compound, symmetry, system, functional, remark, result, experimental value
Ruddlesden-Popper Sr3Fe2O6, -, -, DFT (PBEsol), not the ground state, volume per atom 13.2 Å³/atom, -
AlHfZn4, P6/mmm, -, DFT (PBEsol), -, "average DOS within approximately ±0.2 eV of the Fermi level 0.266 states/eV per atom; direction-averaged ωp 5.190 eV; in-plane Drude plasma frequency 4.539 eV; ħω_p,c 6.293 eV; direction-averaged ρλ 14.29 10⁻¹⁶ Ω m²; basal-plane ρλ 17.27 10⁻¹⁶ Ω m²", -
ordered HgS0.75Te0.25, P3m1, -, DFT (r2SCAN), without LO-TO splitting, highest Γ-point phonon frequency 272 cm-1, -
RhGeO4, Cmmm, -1% uniaxial strain along [010], DFT (LDA), without LO-TO splitting, highest Γ-point phonon frequency 842 cm-1, -
Cu2SiO4, I-42d, -, DFT (r2SCAN), -, volume per atom 11.2 Å³/atom, -
MgY3N, Pm-3m, -, hybrid DFT (HSE06), "doubtful: the average over energy may be far from the value at the Fermi level itself, and can even change the other way", average DOS within approximately ±0.2 eV of the Fermi level 0.908 states/eV per atom, -
CuNb2O6 (copper(II) niobate), P-1, -, MACE-MPA-0 (machine-learned potential), not the ground state, volume per atom 13.0 Å³/atom, CuNb2O6 (Pbcn): volume 11.26 Å³/atom (diffraction)
ordered Cd0.5Mg0.5S0.25Se0.75, P3m1, -, SevenNet-0 (machine-learned potential), without LO-TO splitting, highest Γ-point phonon frequency 328 cm-1, -
Ca2Sn3O8, C2/m, +1% uniaxial strain along [010], PET-OMAD-S (machine-learned potential), -, volume per atom 13.9 Å³/atom, -
ScCd3AlO6, R3m, at 16 GPa, evGW@r2SCAN, -, theoretical bandgap energy 2.45 eV, -
MnHgCl2, C2/m, +2.4% biaxial strain in the (010) plane, hybrid DFT (HSE06), doubtful: it relaxed to a cell whose proportions differ from the given one's by over 8%, net magnetization 0.00 μB/atom, -
Cu2ZnBr4, P-42m, -, hybrid DFT (HSE06), -, theoretical bandgap energy 2.77 eV, -